First-principles data

DFT (PBEsol) run on Sc3PtAu2 in P-3m1 finished: bulk modulus B0 = 128 GPa
DFT (PBE) run on TaSiC2 in P3m1 finished: ΔHf = 0.07 eV atom⁻¹
DFT (r2SCAN) run on discandium carbide in R-3m finished: DOS within ~0.2 eV of EF = 0.610 states/eV per atom, ⟨vF⟩ = 1.926 10⁵ m/s, free-carrier plasma energy averaged over all directions = 1.764 eV, unscreened plasma energy in the basal plane = 2.108 eV, unscreened plasma frequency along c = 0.674 eV, bulk resistivity × MFP, directional mean = 29.75 10⁻¹⁶ Ω m²
MEAM (force field) run on Mo in Im-3m finished: cell volume per atom = 15.6 Å³/atom [measured: volume 15.57 Å³/atom (diffraction)]
EAM (force field) run on beta1-Cu3Al, at p = 15 GPa finished: cell volume per atom = 10.6 Å³/atom
MACE-MPA-0 (machine-learned potential) run on TiSiC2 in P3m1 finished: shear modulus (VRH average) = 54.76 GPa, modulus of elasticity (Hill average) = 147.0 GPa, elastic stiffness c11 = 284.9 GPa, elastic stiffness c12 = 125.7 GPa, elastic stiffness c13 = 134.8 GPa, elastic stiffness c33 = 143.9 GPa
PET-OMAD-S (machine-learned potential) run on AlB2-type NbB2 in P6/mmm finished: cell volume per atom = 9.1 Å³/atom
DFT (r2SCAN) run on AuGa2 in Fm-3m, +3% biaxial strain in the (001) plane finished: basal-plane ρe-ph at 300 K = 9.972 μΩ·cm, phonon-induced electrical resistivity in the c direction at 300 K = 12.09 μΩ·cm, total EPC strength λ = 0.591, mean free path le of conduction electrons at 300 K = 10.37 nm [measured: unstrained AuGa2 (Fm-3m): resistivity 12.9 μΩ cm (293 K, quoted from Jan and Pearson); unstrained AuGa2 (fluorite, Fm-3m): electron–phonon coupling constant 0.442 (single crystal, by McMillan's formula, from measured Tc, assuming mu* = 0.1)]
GW (G0W0 from PBE) run on GaAl3Sb2As2 in P-4m2 finished: calculated minimum direct energy gap = 1.460 eV
DFT (r2SCAN) run on W2CSi in P-6m2 finished: cell volume per atom = 12.5 Å³/atom
DFT (r2SCAN) run on fcc rhenium finished: room-temperature resistivity = 12.1 μΩ·cm [measured: Re (hexagonal, P63/mmc): resistivity 19.3 μΩ cm (298 K)]
PBEsol+D3 run on rutile magnesium difluoride, uniaxial strain ε = +2% along [001] finished: directional harmonic mean hole mass ⟨1/mh*⟩⁻¹ = 3.008 m_e, strain energy = 2.181 meV per atom, axial stress under uniaxial loading (tensile positive) = 3.030 GPa